KLaZrTiO₆ (space group I4̄, #82) by GGA-PBEsol → cell volume per atom 13 A^3/atom
Ag by LDA → cell volume per atom 16 A^3/atom; vs measured: volume 17.05 Å³/atom (293 K, diffraction)
CdZnS2 (space group R3m) by Stillinger-Weber (force field) → cell volume per atom 22 A^3/atom
AlInN₂ (space group P4̄m2, #115) by r2SCAN+D4 → cell volume per atom 13 A^3/atom
B2 NiMn (space group Pm3̄m, #221) by MEAM (force field) → cell volume per atom 12 A^3/atom; vs measured: volume 13.23 Å³/atom (diffraction)
PtPd₂Hg (space group C2/m, #12) by GGA-PBE → cell volume per atom 17 A^3/atom
AlGaP₂ (space group P4̄m2, #115) by PET-MAD-S 1.6 (machine-learned potential) → cell volume per atom 20 A^3/atom
T′-La2CuO4 (space group I4/mmm) by PET-OMat-S (machine-learned potential) → cell volume per atom 15 A^3/atom; vs measured: La2CuO4 (Cmce): volume 13.63 Å³/atom (diffraction)
WMo3 (space group C2/m) by r²SCAN → cell volume per atom 16 A^3/atom
RuMo3Si8 (space group Cmmm) by GGA-PBEsol → cell volume per atom 15 A^3/atom
Sn3Ge4Si3 (space group Cm) by GGA-PBEsol → cell volume per atom 26 A^3/atom
MnNiAs₂O₆ (space group R3m, #160) by PET-OMat-S (machine-learned potential) → cell volume per atom 13 A^3/atom
W2MoSi6 (space group Fmmm) by GGA-PBEsol → cell volume per atom 13 A^3/atom
α-quartz GeO₂ (space group P3₂21, #154) by rigid-ion Morse (force field) → cell volume per atom 17 A^3/atom; vs measured: volume 13.54 Å³/atom (298 K, diffraction)
Zn₂SeS (space group P4̄m2, #115) by PET-MAD-S 1.6 (machine-learned potential) → cell volume per atom 21 A^3/atom
GaAl₃PSb₃ (space group Pm, #6) by GGA-PBEsol → cell volume per atom 27 A^3/atom